monoclinic CdAlInS$_2$Te$_2$ (space group C2)
functional: PET-MAD-S 1.6 (machine-learned potential)
volume: 29.6 Å³ per atom

cubic CuCr$_4$AlSe$_8$ (space group F-43m), -1% uniaxial strain parallel to [110]
functional: HSE06
net moment: 0.86 μB per atom

cubic ZnTiF$_6$ (space group Fm-3m), P = 16 GPa
functional: LC-ωPBE
calculated smallest direct gap: 12.02 eV

orthorhombic V$_2$SSe$_3$ (space group Pmm2)
functional: r2SCAN+rVV10
largest spin moment on one atom: 1.142 μB

trigonal W$_2$VCo$_2$Si$_4$ (space group P3m1)
functional: HSE06
energy of formation: 0.03 eV per atom

monoclinic ZnMg$_4$Se$_2$Te$_3$ (space group C2/m)
functional: PET-OMat-S (machine-learned potential)
shear modulus (Hill average): 28.45 GPa
Young's modulus (Hill average): 65.98 GPa
Poisson's ratio (Hill average): 0.160
longitudinal speed of sound in a polycrystal: 3.850 km/s
transverse speed of sound in a polycrystal: 2.451 km/s
elastic Debye temperature: 275.6 K

monoclinic MgZn$_2$Cl$_6$ (space group C2/m), under biaxial strain of -1.5% in the (001) plane
functional: HSE06
calculated smallest direct gap: 6.090 eV

monoclinic FeBr$_2$ (space group C2/m)
functional: rVV10
remark: not the ground state
net moment: 0.00 μB per atom
lab value: FeBr2 (P-3m1): saturation moment per atom 1.416 μB (in a saturating field, 4.2 K, magnetization above the metamagnetic transition at 3.15 T)

tetragonal CuMo$_8$ (space group I4/mmm), +0.5% uniaxial strain parallel to [110]
functional: PET-OMAD-S (machine-learned potential)
volume: 15.0 Å³ per atom

Cs2NiF4 (space group I4/mmm)
functional: PBEsol
calculated band gap: 1.31 eV

tetragonal RbLiHgSe$_2$ (space group I-4m2)
functional: LDA
bulk modulus: 36 GPa

YbFe2Ge2 (space group I4/mmm), spins alternating (110) planes
functional: PBEsol+SOC
remark: 4f moments left out
net moment: 0.00 μB per atom

rhombohedral Ta$_2$Au$_2$C (space group R-3m)
functional: MS2
volume: 15.0 Å³ per atom

tetragonal La$_2$Pt$_4$InPb$_3$ (space group P-4m2)
functional: PET-MAD-S 1.6 (machine-learned potential)
volume: 24.0 Å³ per atom

tetragonal AuAlTiSe$_4$ (space group I-4)
functional: HSE06
density: 5.414 g/cm³
mean distance to the nearest neighbour: 2.427 Å
lattice constant a: 5.733 Å
lattice constant c: 10.97 Å
mean distance from the Au site to its 4 nearest neighbours: 2.610 Å

tetragonal MoAg$_7$ (space group I4/mmm)
functional: PBEsol+DMFT
remark: not the ground state
calculated band gap: 0.00 eV

Heusler FeCo$_2$Ga, under biaxial strain of +1.6% in the (001) plane
functional: r2SCAN
net moment: 1.30 μB per atom
lab value: unstrained FeCo2Ga (Fm-3m): saturation moment per atom 1.29 μB

NbSn2 (space group Fddd), +1.6% biaxial strain in the (001) plane
functional: r2SCAN
lattice constant a: 5.780 Å
lattice constant b: 10.05 Å
lattice constant c: 19.00 Å
density: 7.953 g/cm³
mean distance to the nearest neighbour: 2.907 Å
shortest distance from Sn to its first shell of neighbours: 2.865 Å
lab value: NbSn2 (Fddd): a = 5.648, b = 9.86, c = 19.127 Å (diffraction, on the paper's own axes); unstrained NbSn2 (Fddd): density 8.08 g/cm³

monoclinic Tl$_2$SrZn$_2$S$_4$ (space group C2/m)
functional: r2SCAN
volume: 25.5 Å³ per atom

orthorhombic CdGa$_3$ (space group Cmmm), +1% uniaxial strain parallel to [010]
functional: PBEsol
remark: doubtful: it relaxed to a cell whose proportions differ from the given one's by over 8%
density of states within about 0.2 eV of the Fermi level: 0.343 states/eV per atom
mean Fermi velocity: 12.11 10⁵ m/s
energy relative to the unstrained cell: 0.210 meV/atom
uniaxial stress, positive in tension: 0.675 GPa

trigonal Hf$_5$TaSiC$_3$ (space group P3m1)
functional: MACE-MPA-0 (machine-learned potential)
energy of formation: -0.54 eV per atom

1T-PtSe2 (space group P-3m1), +2.25% biaxial strain in the (0001) plane
functional: LDA
lowest optical phonon at the zone centre (negative if imaginary): 159.2 cm⁻¹

orthorhombic Sb$_2$Se$_3$, [001], [010] shear strain component = +4.5%
functional: DD-RSH-CAM
calculated band gap: 1.31 eV
lab value: unstrained Sb2Se3 (orthorhombic, Pnma): band gap 1.2 eV (0 K, approximate)

Sc2CI2 (space group P-3m1)
functional: HSE06+D3
calculated band gap: 0.70 eV